| crystal | symmetry | system | functional | remark | result | experimental value |
|---|---|---|---|---|---|---|
| H4PbPCl3 | R3, No. 146 | - | HSE | - | theoretical smallest direct gap 2.684 eV | - |
| Ca2RuPtO6 | C2/m, No. 12 | - | WC | - | density of states within about 0.2 eV of the Fermi energy 0.336 states/eV per atom; spin polarisation near the Fermi level -24.73 %; largest local magnetic moment (spin contribution) 1.325 μ_B | - |
| FeCo2Ga4 | I4/mmm, No. 139 | -1.2% biaxial strain in the (001) plane | GGA-PBEsol | - | average volume per atom 12.7 Å³/atom | - |
| NpRh2Ge2 | I4/mmm, No. 139 | +0.5% biaxial strain in the (110) plane | AM05 | - | density of states within about 0.2 eV of the Fermi energy 2.112 states/eV per atom; spin polarisation near the Fermi level 78.52 %; largest local magnetic moment (spin contribution) 3.731 μ_B | - |
| Li3Dy | Fm-3m, No. 225 | on the lattice of Mg3Dy | DFT-LDA | doubtful: the run may have ended in a false, metastable or unconverged electronic or spin state | density of states within about 0.2 eV of the Fermi energy 5.556 states/eV per atom; Fermi-surface average of vF 0.688 10⁵ m/s; spin polarisation near the Fermi level -80.03 % | - |
| Ti5Sn3 | P6_3/mcm, No. 193 | - | GGA-PBEsol | - | ΔHf -0.43 eV/atom | - |
| V2Pt2Se7Te | P3m1 | spins ferromagnetic | DFT-LDA | - | density of states within about 0.4 eV of the Fermi energy 0.555 states/eV per atom; spin polarisation near the Fermi level 49.44 %; largest local magnetic moment (spin contribution) 1.217 μ_B | - |
| Fr3HBr2 | P-3m1, No. 164 | - | HSE | - | ΔHf -1.28 eV/atom | - |
| TaSn3S6Se2 | Pm, No. 6 | - | r²SCAN+rVV10 | - | theoretical VBM–CBM gap 0.00 eV | - |
| Co3RuNi4Si4 | Cm, No. 8 | - | HSE | - | magnetization M 0.39 μB/atom | - |
| Co3Pt | I4/mmm | -1.5% uniaxial strain along [001] | AM05 | - | magnetization M 1.41 μB/atom | - |
| GaBr2 | C2/m, No. 12 | at 6 GPa | LAK | - | electron effective mass m* 0.36 mₑ | - |
| Ta2Se5 | Pmmn, No. 59 | - | DD-r²SCANH | - | theoretical smallest direct gap 1.846 eV | - |
| TaSn2Pt2S10 | C2/m | - | DFT-LDA | - | density of states within about 0.4 eV of the Fermi energy 0.270 states/eV per atom | - |
| HfO | I4_1md, No. 109 | - | AM05 | - | density of states within about 0.2 eV of the Fermi energy 0.202 states/eV per atom; Fermi-surface average of vF 2.348 10⁵ m/s | - |
| CuAl2-type FeSn2 | - | -2.4% biaxial strain in the (001) plane | PBEsol+SOC | - | magnetization M 0.43 μB/atom | - |
| NiRu2Cu5 | Pmmm | - | PET-OMat-S (machine-learned potential) | - | ΔHf 0.20 eV/atom | - |
| CuIrCoSn | F-43m, No. 216 | - | r²SCAN | - | theoretical VBM–CBM gap 0.00 eV | - |
| ordered In0.5Ga0.25Al0.25N | Imm2, No. 44 | +1% biaxial strain in the (001) plane | SevenNet-l3i5 (machine-learned potential) | - | strain-induced change in total energy 1.343 meV per atom; half-trace of the in-plane stress tensor (compression negative) 1.558 GPa | - |
| Mg2Cd2SSe2Te | Amm2 | - | r²SCAN | - | orientationally averaged effective hole mass (harmonic average) 0.411 mₑ | - |
| Co2Cu3In5 | P3m1, No. 156 | - | GGA-PBEsol | - | density of states within about 0.2 eV of the Fermi energy 0.579 states/eV per atom; spin polarisation near the Fermi level -28.28 %; largest local magnetic moment (spin contribution) 0.979 μ_B | - |
| CCl3F3Si | C2/m, No. 12 | - | rVV10 | - | average volume per atom 20.2 Å³/atom | volume 21.24 Å³/atom (diffraction) |
| C2N2S | Pbca, No. 61 | - | r²SCAN+D3(BJ) | - | theoretical smallest direct gap 3.956 eV | - |
| Ba3Be3As2PH3 | R3, No. 146 | - | GGA-PBEsol | - | average volume per atom 17.6 Å³/atom | - |